Calculated properties

According to r²SCAN+rVV10, YInSe3 (R3m, #160) has an E_exfol of 24.4 meV/Å^2 and an E_exf (no vdW term) of 10.89 meV/Å^2. At the r²SCAN+U level, α-MnMoO4(110) shows a valence band maximum below the vacuum level of 5.93 eV. According to r2SCAN, kappa-Hf9W4Fe has a crystallographic density D_x of 14.46 g/cm3, a decomposition energy (negative if stable) of 45 meV atom⁻¹, an atomization energy per atom of 6.75 eV atom⁻¹ and a total density of states (TDOS) at E_F of 0.93 per eV per atom. At the r²SCAN+rVV10 level, MnGe2Se4 (C2/m, #12) shows a net magnetization of 0.00 μB/atom. At the r2SCAN level, Ag18MnN6Se5O18 (P1, #1) (remark: the magnetic order is undecided) shows a largest site-resolved magnetic moment of 1.06 μ_B, a saturation magnetization of 0.02 T and a min(E_non-FM) − E_FM of 0.0 meV per magnetic atom. According to rev-vdW-DF2, Sb8Te9 (R-3m, #166) has a heat of formation of -0.10 eV atom⁻¹. At the HSE06 level, AgZnPO4 (P21/c, #14) shows a calculated E_g of 3.60 eV. According to r²SCAN+D4, Bi3SbTe6 (P21/m, #11) has a heat of formation of -0.19 eV atom⁻¹. At the r²SCAN+U level, MgTi2O5 (C2/c, #15) shows a net magnetization of 0.00 μB/atom. According to r²SCAN+D4, As4S3 (R-3m, #166) has a heat of formation of -0.05 eV atom⁻¹. At the r2SCAN level, W8Cr (I4/mmm, #139) shows a crystallographic density D_x of 18.16 g/cm3, a decomposition energy (negative if stable) of 69 meV atom⁻¹, an atomization energy per atom of 7.40 eV atom⁻¹ and a total density of states (TDOS) at E_F of 0.39 per eV per atom. At the r²SCAN+rVV10 level, LaAg4Cd8 (I4/mmm, #139) shows an elongation ratio of the Wulff shape of 1.01, a flatness of the minimum-surface-energy crystal shape of 1, a percentage area of the main crystallographic form in the equilibrium habit of 23 %, a weighted surface energy of the Wulff shape of 1.062 J/m², an E_form (5 nm NP) of -0.013 eV atom⁻¹ and a sphericity Ψ of the equilibrium particle shape of 0.97. At the HSEsol level, Ag3SbS4 (Pmn21, #31) shows a calculated E_g of 1.17 eV. According to r²SCAN+rVV10, NaCaBi (P4/nmm, #129) has a calculated E_g^dir of 1.29 eV and a calculated band gap with SOC of 0.78 eV. At the r2SCAN level, Cu2CdSnS4(110) (I-4, #82) shows a surface energy per unit area of 0.77 J/m². At the r2SCAN level, Pb2TeSe (R-3m, #166) shows a heat of formation of -0.58 eV atom⁻¹. At the r2SCAN level, Cs2SeS (Imm2, #44) shows a modulus of rigidity (G) of 3 GPa and a Young's modulus of 9 GPa. At the r2SCAN level, KYSiS4 (P21, #4) shows a cell volume per atom of 24.8 Å^3/atom. According to r²SCAN+rVV10, Zr3Tc2In (P-3m1, #164) has a calculated E_g of 0.00 eV. At the DD-RSH-CAM with spin-orbit coupling level, Zn3InGaO6 (R3m) shows a calculated energy by which the lowest direct gap exceeds the band gap with the DD-RSH-CAM functional of 0.00 eV. According to HSE06, Sr3WO6 (P21/c) has a heat of formation of -2.78 eV atom⁻¹. At the HSE06 level, H14SiC4N2F6 (P-1) shows a calculated E_g of 9.22 eV. At the HSE06 level, BiIrSe (P213) shows a calculated E_g^dir of 1.61 eV. According to r2SCAN, Y4Sn2C (I4/mmm, #139) has a net magnetization of 0.00 μB/atom. At the r2SCAN level, Ga15BN16(310) (Im-3m, #229) shows a surface energy per unit area of 0.70 J/m². According to r²SCAN+rVV10, NaBiS2 (R-3m, #166) has a crystallographic density D_x of 5.26 g/cm3, a decomposition energy (negative if stable) of -96 meV atom⁻¹ and an atomization energy per atom of 3.34 eV atom⁻¹. According to r²SCAN+rVV10, KScTe2 (R-3m, #166) (remark: no self-trapped carrier was found) has an E_ST (hole) of 0.00 eV. At the r2SCAN level, the (023) surface of Ti4BeN2 (Cmcm) shows a vacuum work function of 3.63 eV. At the r2SCAN level, Bi2MgMnO6 (P21/c, #14) shows a net magnetization of 0.00 μB/atom. At the r2SCAN level, AgSbS (Pnma, #62) shows a cell volume per atom of 27.2 Å^3/atom. According to r²SCAN+rVV10, CaAs2P(10-1) (P-1, #2) has a surface energy per unit area of 0.74 J/m². At the HSEsol level, La4O4Se3 (Amm2, #38) shows a calculated E_g of 2.34 eV. In the lab, it shows a band gap of 1.9 eV (powder, diffuse reflectance).